Computed values

[optPBE-vdW] Mg3Pt2In2 (R-3m): density of states within about 0.2 eV of the Fermi level = 0.306 states/eV per atom
[DFT (r2SCAN)] Pt2Al3 (P-3m1), +1% uniaxial strain along [11-20]: mean transverse strain = -0.275 %
[DFT (r2SCAN)] LiLa2FeO6 (R-3) (remark: not the ground state): computed band gap = 1.23 eV
[DFT (PBEsol)] BaSrLuFeO6 (F-43m) (remark: doubtful: the gap is so narrow that the bands may be inverted): hole mass (harmonic mean over directions) = 1.519 m_e
[GAM] monoclinic LaY2Co4Ga2 (C2/m), uniaxial [001] strain of +2.25%: magnetic moment = 0.47 μB per atom
[PET-OMAD-S (machine-learned potential)] CsNaInBi (R3m): elastic constant C44 = 7.40 GPa, Poisson's ratio (Hill average) = 0.295, longitudinal speed of sound in a polycrystal = 2.112 km/s, transverse speed of sound in a polycrystal = 1.139 km/s, elastic Debye temperature = 110.2 K
[rev-vdW-DF2] monoclinic RuMo3 (P21/m): density of states within about 0.2 eV of the Fermi level = 0.948 states/eV per atom
[r²SCAN+rVV10] rhombohedral Ta4WSSe9 (R3m): formation energy = -0.89 eV per atom
[hybrid DFT (HSE06)] orthorhombic FeSeO4 (Cmcm) (remark: not the ground state; doubtful: it relaxed to a cell whose proportions differ from the given one's by over 8%): volume = 11.4 Å³ per atom
[DFT (PBEsol)] CrFeIr2 (Pmmm), +3% biaxial strain in the (001) plane (remark: doubtful): density of states within about 0.2 eV of the Fermi level = 1.071 states/eV per atom, mean Fermi velocity = 3.218 10⁵ m/s, spin polarisation near the Fermi level = -7.00 %, largest spin moment on one atom = 2.489 μB, magnetocrystalline anisotropy (positive for an easy axis) = -0.402 meV/atom, magnetocrystalline anisotropy per volume (positive for an easy axis) = -4.840 MJ/m³
[DFT (r2SCAN)] orthorhombic V5Ir (Cmmm), external pressure of 2 GPa: lattice constant a = 4.289 Å, lattice constant b = 12.50 Å, lattice constant c = 2.950 Å, density = 9.387 g/cm³, mean distance to the nearest neighbour = 2.536 Å, shortest distance from Ir to its first shell of neighbours = 2.594 Å
[r²SCAN+D3(BJ)-ATM] C10H6Br2AgI4N2 (P-1) (remark: doubtful: the average over energy may be far from the value at the Fermi level itself, and can even change the other way): density of states within about 0.4 eV of the Fermi level = 0.113 states/eV per atom
[PET-OMAD-S (machine-learned potential)] orthorhombic ordered In0.5Al3.5NP3 (Pmm2): formation energy = -0.50 eV per atom
[DFT (LDA)] cubic CsNa2Bi (Fm-3m) (remark: without LO-TO splitting): highest zone-center phonon = 132 cm⁻¹
[DFT (r2SCAN)] IrCuAl2 (Cmme), at 1.5 GPa: volume = 13.2 Å³ per atom
[PET-MAD-S 1.6 (machine-learned potential)] orthorhombic BeCd3SeTe3 (Amm2): formation energy = -0.58 eV per atom
[optB88-vdW] rhombohedral SnPb4Se5 (R-3m) (remark: doubtful: it includes the strain energy of another functional's geometry): formation energy = -0.65 eV per atom
[DFT (r2SCAN)] monoclinic ordered Na0.5Li0.5VSe1.5S0.5 (C2/m), ε_biax = +3% in the (001) plane: hole mass (harmonic mean over directions) = 1.273 m_e, energy relative to the unstrained cell = 13.86 meV/atom, mean in-plane stress, positive in tension = 4.015 GPa
[r²SCAN+D3(BJ)] C2H8FN4O4P (Cc), at 4.5 GPa: lattice constant a = 6.596 Å, lattice constant b = 6.379 Å, lattice constant c = 15.05 Å, density = 2.166 g/cm³, mean distance to the nearest neighbour = 1.147 Å, shortest distance from H to its first shell of neighbours = 1.005 Å; vs experiment: C2H8FN4O4P (Cc): a = 6.657, b = 6.995, c = 16.288 Å (single crystal, 119.8 K, single-crystal X-ray diffraction, on the paper's own axes)
[r²SCAN-L] tetragonal MgLi2PbS4 (I-42m): electron effective mass = 0.37 electron masses
[DFT (PBEsol)] tetragonal Bi2S2Te (I4/mmm): volume = 26.8 Å³ per atom
[M05] monoclinic ZnSb2O6 (C2/m), external pressure of 20 GPa: computed band gap = 3.81 eV; vs experiment: ZnSb2O6 (P42/mnm) at ambient pressure: band gap 3.31 eV (single crystal, 295 K, UV-vis absorption edge)
[PET-OMAD-S (machine-learned potential)] Pb6SnSTe6 (R3m): volume = 31.9 Å³ per atom
[vdW-DF] CrBiO3 (Pm-3m): density of states within about 0.4 eV of the Fermi level = 0.311 states/eV per atom, largest spin moment on one atom = 2.454 μB; vs experiment: CrBiO3 (monoclinic distorted perovskite, C2/c): ordered moment 2.55 μB (powder, for Cr, neutron diffraction)
[DFT (LDA)] orthorhombic In4NP2As (Pmm2): volume = 22.9 Å³ per atom
[DFT (PBE)] orthorhombic HfV2Sn3 (Cmcm): formation energy = 0.05 eV per atom
[hybrid DFT (HSE06)] orthorhombic HfO2 (Pbcn), uniaxial [001] strain of +1.5% (remark: doubtful: two programs disagree under PBEsol): hole mass (harmonic mean over directions) = 1.562 m_e
[SCAN] tetragonal YTiGe (I4/mmm): magnetic moment = 0.62 μB per atom
[PET-OMAD-S (machine-learned potential)] tetragonal Nb2Mg (I4/mmm): volume = 18.8 Å³ per atom
[DFT (r2SCAN)] hexagonal La3MnSb5 (P63/mcm): magnetic moment = 0.43 μB per atom
[hybrid DFT (HSE06)] SrMoO3 (Imma), +1.6% biaxial strain in the (001) plane, other dimensions held: density of states within about 0.4 eV of the Fermi level = 0.319 states/eV per atom, energy relative to the unstrained cell = 8.729 meV/atom, mean in-plane stress, positive in tension = 6.841 GPa
[DFT (PBEsol)] Fe2BC (P-6m2): computed band gap = 0.00 eV